cubic Rb2S by DFT-LDA → mean atomic volume 35.5 Å^3/atom; vs experiment: volume = 37.31 Å³/atom (diffraction)
D019 Mg0.75Cd0.25 by r2SCAN meta-GGA → mean atomic volume 21.3 Å^3/atom
orthorhombic BeSiN2 [Pna21] by vdW-DF-cx → mean atomic volume 8.4 Å^3/atom; vs experiment: volume = 8.36 Å³/atom (diffraction)
hexagonal Al11NaO17 [P6_3/mmc, No. 194] by revPBE → mean atomic volume 11.1 Å^3/atom; vs experiment: volume = 10.53 Å³/atom (diffraction)
orthorhombic PdSe2 [Pbca] by r2SCAN meta-GGA → mean atomic volume 23.1 Å^3/atom; vs experiment: volume = 21.20 Å³/atom (diffraction)
monoclinic Ca4PrO10B3 [Cm, No. 8] by revPBE → mean atomic volume 13.5 Å^3/atom; vs experiment: volume = 13.05 Å³/atom (296 K, diffraction)
orthorhombic EuF3 [Pnma, No. 62] by B3LYP → mean atomic volume 13.2 Å^3/atom; vs experiment: volume = 12.74 Å³/atom (diffraction)
α-MnSO4 by MS2 → mean atomic volume 12.1 Å^3/atom; vs experiment: volume = 12.09 Å³/atom (diffraction)
orthorhombic Bi2Ca [Cmcm, No. 63] by BEEF-vdW → mean atomic volume 32.6 Å^3/atom; vs experiment: volume = 30.82 Å³/atom (diffraction)
CsTbCdSe3 [Cmcm] by r2SCAN+D3 → mean atomic volume 31.2 Å^3/atom; vs experiment: volume = 31.23 Å³/atom (153 K, diffraction)
strontianite (SrCO3) [Pnma] by vdW-DF-cx → mean atomic volume 12.8 Å^3/atom; vs experiment: volume = 12.95 Å³/atom (diffraction)
cubic La2O3 by DFT-LDA → mean atomic volume 17.5 Å^3/atom; vs experiment: volume = 18.62 Å³/atom (diffraction)
chalcostibite CuSbS2 [Pnma] by r2SCAN+D4 → mean atomic volume 20.6 Å^3/atom; vs experiment: volume = 20.69 Å³/atom (diffraction)
B19 TiPd [Pmma] by r2SCAN+rVV10 → mean atomic volume 15.4 Å^3/atom; vs experiment: TiPd (Pm-3m): volume = 16.08 Å³/atom (diffraction)
CdI2-type CoI2 by r2SCAN+rVV10 → mean atomic volume 30.6 Å^3/atom
type-I clathrate Au3Ba4Ge20 by SCAN → mean atomic volume 23.2 Å^3/atom; vs experiment: volume = 23.32 Å³/atom (diffraction)
Fe7C3 [Pnma] by revPBE+D3 → mean atomic volume 8.8 Å^3/atom; vs experiment: volume = 9.31 Å³/atom (diffraction)
rhombohedral LaAlO3 [R-3c] by B3LYP → mean atomic volume 11.2 Å^3/atom; vs experiment: volume = 11.05 Å³/atom (diffraction)
3R-ZrCl2 [R3m] by PBE0 → mean atomic volume 24.6 Å^3/atom; vs experiment: volume = 21.33 Å³/atom (diffraction)
cubic elpasolite MnKCs2F6 by vdW-DF2 → mean atomic volume 19.5 Å^3/atom
monoclinic V3LiO8 [P2_1/m, No. 11] by optB88-vdW → mean atomic volume 11.3 Å^3/atom; vs experiment: volume = 11.48 Å³/atom (diffraction)
α-Fe2O3 by PBE+D3 → mean atomic volume 9.9 Å^3/atom; vs experiment: volume = 10.04 Å³/atom (diffraction)
orthorhombic ZnGeN2 [Pna21] by LAK → mean atomic volume 11.8 Å^3/atom; vs experiment: volume = 11.40 Å³/atom (diffraction)
monoclinic GdK3F6 [P2_1/c, No. 14] by LAK → mean atomic volume 18.5 Å^3/atom
orthorhombic SnCu2Tl2S4 [Ibam, No. 72] by BEEF-vdW → mean atomic volume 24.5 Å^3/atom; vs experiment: volume = 22.58 Å³/atom (175 K, diffraction)
cubic SrTiO3 [Pm-3m] by vdW-DF2 → mean atomic volume 12.7 Å^3/atom; vs experiment: volume = 11.85 Å³/atom (diffraction)
schafarzikite (FeSb2O4) by DFT (PBEsol) → mean atomic volume 14.8 Å^3/atom; vs experiment: volume = 15.60 Å³/atom (diffraction)
tetragonal ZnF2 by PET-MAD (a learned potential that was trained on r2SCAN), at its own relaxed structure and not DFT's → mean atomic volume 11.5 Å^3/atom; vs experiment: volume = 11.55 Å³/atom (diffraction)
YAG (Al5Y3O12) [Ia-3d, No. 230] by vdW-DF3-opt2 → mean atomic volume 10.9 Å^3/atom; vs experiment: volume = 10.82 Å³/atom (296 K, diffraction)
orthorhombic W2BiSmO9 [Pnma, No. 62] by DFT (PBEsol) → mean atomic volume 14.0 Å^3/atom; vs experiment: volume = 14.09 Å³/atom (293 K, diffraction)
sulvanite Cu3NbSe4 [P-43m] by optB86b-vdW → mean atomic volume 22.3 Å^3/atom
cubic Sn7Ru3 [Im-3m, No. 229] by DFT (PBE) → mean atomic volume 21.2 Å^3/atom; vs experiment: volume = 20.46 Å³/atom (293 K, diffraction)